Calculated properties

compound	space group	case	method	remark	result	experiment
BAl₃P₃Sb	P3m1	-	r2SCAN	without LO-TO splitting	highest zone-center phonon frequency 671 cm⁻¹	-
Ga₇As₆P	I-4m2	-	PBEsol	-	lowest optical phonon at the zone centre (negative if imaginary) 48.16 cm⁻¹	-
Ni₂RhTa	P4/mmm	-	PET-OMAD-S (machine-learned potential)	-	elastic constant C44 135.5 GPa; Poisson's ratio (Hill average) 0.294; longitudinal speed of sound in a polycrystal 5.368 km/s; transverse speed of sound in a polycrystal 2.899 km/s; elastic Debye temperature 412.6 K	-
MgWN2	P63mc	-	r2SCAN	-	mean electron effective mass 0.49 electron masses	-
γ′-trinickel aluminide	-	(110) biaxial strain, ε = +1.2%	EAM (force field)	without LO-TO splitting	highest zone-center phonon frequency 373 cm⁻¹	-
BaAu2P4	Fddd	-	HSE06	-	volume 23.4 Å³ per atom	volume = 22.54 Å³/atom (293 K, diffraction)
RbAgGaF5	Pmmm	on the lattice of RbKGaF5	DD-RSH-CAM	-	calculated smallest direct gap 9.553 eV	-
O3-sodium cobalt oxide	-	(0001) biaxial strain, ε = +1%	PBEsol	doubtful	mean in-plane stress, positive in tension 3.744 GPa	-
Ti₃Te₅Se	R3	-	optB88-vdW	-	formation energy -0.88 eV per atom	-
rock-salt CsF	Fm-3m	+0.8% uniaxial strain along [001]	rSCAN	-	volume 27.2 Å³ per atom	unstrained CsF (Fm-3m): volume = 27.11 Å³/atom (diffraction)
ZnMg₅S₂Te₄	P3m1	-	HSE06	-	formation energy -1.09 eV per atom	-
Cu₂GeS₂Te	Imm2	-	PBEsol+D3(BJ)	-	bulk modulus 77 GPa	-